First-principles data

SrCaTi2O6 [I-42m] by r2SCAN+D3(BJ)-ATM → volume 11.5 Å³/atom
Mn<sub>2</sub>IrCoGe<sub>2</sub> [P-6m2] by DFT (PBEsol) → magnetic moment 0.98 μB/atom
AuAg<sub>8</sub>In<sub>2</sub>Sb [Amm2], -0.8% biaxial strain in the (001) plane by DFT (PBE) → lattice constant a 4.152 Å, lattice constant b 6.106 Å, lattice constant c 18.36 Å, density 10.07 g/cm³, mean distance to the nearest neighbour 2.943 Å, shortest distance from Sb to its first shell of neighbours 2.982 Å
Ba<sub>10</sub>N<sub>5</sub>ClBr<sub>4</sub> [R-3m], +0.75% uniaxial strain along [11-20] by DFT (PBEsol) → volume 28.5 Å³/atom
LaLuO<sub>3</sub> [P3m1], -1.6% biaxial strain in the (0001) plane by DFT (PBEsol) → lattice constant a 3.669 Å, lattice constant c 5.963 Å, density 8.643 g/cm³, mean distance to the nearest neighbour 2.252 Å, shortest distance from O to its first shell of neighbours 2.139 Å, longest distance from O to its first shell of neighbours 3.110 Å
Pb<sub>5</sub>ZnS<sub>5</sub>Se [P2] by DFT (PBEsol) → density 7.242 g/cm³, mean distance to the nearest neighbour 2.660 Å, lattice constant a 4.242 Å, lattice constant b 7.026 Å, lattice constant c 10.43 Å, β of the conventional cell 98.47 °
Zn<sub>2</sub>ZrTiO<sub>6</sub> [R3] by SevenNet-0 (machine-learned potential) (remark: without LO-TO splitting) → highest zone-center phonon 687 cm-1
VTaGe2 [R-3m] by MACE-MPA-0 (machine-learned potential) → shear modulus (Hill average) 54.29 GPa, Young's modulus (Hill average) 143.6 GPa, elastic constant C11 220.1 GPa, elastic constant C12 88.75 GPa, elastic constant C13 114.7 GPa, elastic constant C33 151.7 GPa
TaNb<sub>3</sub>As<sub>2</sub>Sb<sub>2</sub> [Pmm2] by DFT (PBEsol) → formation energy -0.40 eV/atom
ordered Ge<sub>0.5</sub>Si<sub>0.5</sub>O<sub>2</sub> [Cmmm], +0.8% uniaxial strain along [100] by DFT (PBE) → electron effective mass 0.34 m_e
double perovskite Cs2AgInBr6 [Fm-3m] by optB88-vdW (remark: doubtful: the gap is so narrow that the bands may be crossed or inverted) → calculated smallest direct gap 0.105 eV [observed: optical gap = 2.36 eV (powder, diffuse reflectance)]
ZnNi<sub>2</sub>O<sub>4</sub> spinel, no spin by TPSS (remark: doubtful) → density of states within about 0.4 eV of the Fermi level 0.819 states/eV per atom
HfTe2 [P-3m1] by DFT-LDA → lowest optical phonon at the zone centre (negative if imaginary) 106.3 cm⁻¹
TiWTe<sub>8</sub> [P422], -2.4% biaxial strain in the (001) plane by DFT (PBEsol) → lattice constant a 6.273 Å, lattice constant c 6.810 Å, density 7.762 g/cm³, mean distance to the nearest neighbour 2.805 Å, shortest distance from W to its first shell of neighbours 2.801 Å, longest distance from W to its first shell of neighbours 2.801 Å
LaSi2NbO8 [I-4m2], +1.6% biaxial strain in the (100) plane by DFT (PBEsol) (remark: doubtful) → hole mass (harmonic mean over directions) 1.149 m_e
Ca<sub>2</sub>Sb [I4/mmm], on the lattice of Ca2Bi by DFT (PBE) (remark: doubtful) → elastic constant C44 22.21 GPa, Poisson's ratio (Hill average) 0.180, longitudinal speed of sound in a polycrystal 4.210 km/s, transverse speed of sound in a polycrystal 2.630 km/s, elastic Debye temperature 267.2 K